First-principles data

crystal  space group  case  experimental value  method  remark  result
Li4RaSb2  R-3m  -0.5% biaxial strain in the (0001) plane  -  DFT (PBEsol)  without LO-TO splitting  top zone-centre optical mode 371 cm-1
CsCaBr2Cl  #65  -  -  DFT (PBEsol)  -  one-third of the trace of the high-frequency dielectric tensor 3.066; directionally averaged long-wavelength refractive index 1.751
CaMgAl  P4/nmm  at 2 GPa  -  hybrid DFT (HSE06)  -  lowest Γ-point phonon frequency excluding acoustic modes (imaginary reported as negative) 123.3 cm-1
CdAgCl3  P-31m  -  -  DFT (PBEsol)  -  computed direct band gap 2.203 eV
SnCd4Se4Te  #160  at the lattice parameters of SnGe4Se4Te  -  N12  -  near-Fermi-level density of states (DOS, window half-width ≈ 0.2 eV) 0.153 states/eV per atom
Hg2SiSe3S  #1  -  -  r2SCANh  doubtful: it includes the strain energy of another functional's geometry  E_mix (ref. Hg2SiS4 and Hg2SiSe4, both I-4) 1.999 meV atom⁻¹
Sn2Ge2Se3Te  #6  [010] axis strained uniaxially by +3%  -  r2SCAN+rVV10  -  volume 27.1 Å3/atom
YNi3Cu2  #191  biaxially strained by +1.5% in the (0001) plane  -  r2SCAN+rVV10  -  volume 13.8 Å3/atom
PbPtO4  #10  -  -  MACE-MPA-0 (machine-learned potential)  without LO-TO splitting  top zone-centre optical mode 571 cm-1
CsNaH2  #160  -  -  DFT (r2SCAN)  doubtful: two programs disagree under PBEsol  static ε_r 13.9
BeAl2Te4  #82  -  -  r2SCAN+rVV10  -  volume 28.7 Å3/atom
KAu2SbSe4  #121  -  -  BEEF-vdW  doubtful: it relaxed to a cell whose proportions differ from the given one's by over 8%  near-Fermi-level density of states (DOS, window half-width ≈ 0.2 eV) 0.271 states/eV per atom
HfTaNbC3  #156  biaxially strained by -1.2% in the (11-20) plane  -  DFT (r2SCAN)  -  volume 11.4 Å3/atom
CsRbPb2I6  #31  -  -  MACE-MPA-0 (machine-learned potential)  -  speed of sound (shear waves, polycrystal) 0.995 km s⁻¹; Debye temperature Θ_D from the average sound velocity 91.33 K
Be4SeTe3  P-4m2  at 6 GPa  -  DFT (r2SCAN)  -  lattice parameter a 3.823 angstrom; c-axis lattice parameter 10.75 angstrom; crystallographic density D_x 5.261 g cm⁻³; mean NN distance 2.321 angstrom; minimum first-shell coordination distance d_min of Te 2.366 angstrom; longest center-to-vertex distance in the Te coordination polyhedron 2.373 angstrom
CaSnSe2  #123  -  -  DFT (r2SCAN)  -  volume 26.8 Å3/atom
V6ZnAu  #200  -  -  MACE-MPA-0 (machine-learned potential)  -  bulk modulus K 135 GPa
wurtzite MgSe  -  biaxially strained by -1.2% in the (10-10) plane  -  DFT (r2SCAN)  -  lowest Γ-point phonon frequency excluding acoustic modes (imaginary reported as negative) 59.31 cm-1; direction-averaged lattice contribution to the thermal conductivity at 300 K 24.24 W/(m K); in-plane (⊥ c) lattice thermal conductivity at 300 K 23.02 W/(m K); κ_L along the c axis at 300 K 26.68 W/(m K); isotopically pure lattice thermal conductivity κ_pure at 300 K, averaged over x, y and z 26.67 W/(m K)
Mo3PtS7Te  #156  -  -  r2SCAN+rVV10  -  near-Fermi-level density of states (DOS, window half-width ≈ 0.4 eV) 0.244 states/eV per atom
Sc2S  #129  biaxially strained by +1.5% in the (100) plane  -  PET-OMat-S (machine-learned potential)  without LO-TO splitting  top zone-centre optical mode 354 cm-1
Mg2Cd5Se2Te5  R3m  -  -  mBEEF  -  conduction-band effective mass 0.15 m0
Zr3RhAl3Sn2  #189  -  -  DFT (r2SCAN)  -  volume 19.4 Å3/atom
LaNiGe2Si  #107  -  -  MACE-MPA-0 (machine-learned potential)  -  lowest Γ-point phonon frequency excluding acoustic modes (imaginary reported as negative) 103.9 cm-1
NbMo3V8  #115  -  -  DFT (r2SCAN)  -  volume 14.4 Å3/atom
BaSr2SiO5  #69  -  -  r2SCAN+D3(BJ)  -  conduction-band effective mass 1.19 m0
NaGaO2  R-3m  -  -  WC  -  optical absorption threshold at 10 per micron 2.597 eV; reflectivity R(λ = 589 nm) 15.01 %; real part of the complex refractive index at 589 nm 2.227; 589 nm extinction coefficient 0.261; real part of the complex refractive index at 193 nm 1.922; 193 nm extinction coefficient 0.525
wurtzite-kesterite Ag2ZnSiS4  -  biaxially strained by -1.5% in the (010) plane  unstrained Ag2ZnSiS4 (Pc): optical gap = 3.28 eV (at an unstated temperature, by diffuse reflectance spectroscopy)  r2SCAN+D3(BJ)-ATM  -  computed direct band gap 2.474 eV
In2Sc3N5  #160  -  -  DFT (r2SCAN)  -  computed E_gap 1.82 eV
Ba2MgAl2As4  C2/m  -  -  DFT (r2SCAN)  -  conduction-band effective mass 0.33 m0
SrMg2SnSi  #107  -  -  DFT-LDA  -  heat of formation -0.44 eV per atom
Sr2Ru4Ge2AsP  #38  -  -  rev-vdW-DF2  doubtful  near-Fermi-level density of states (DOS, window half-width ≈ 0.2 eV) 0.449 states/eV per atom
HfZr5Ga3N3  #8  -  -  DFT (r2SCAN)  -  near-Fermi-level density of states (DOS, window half-width ≈ 0.4 eV) 0.363 states/eV per atom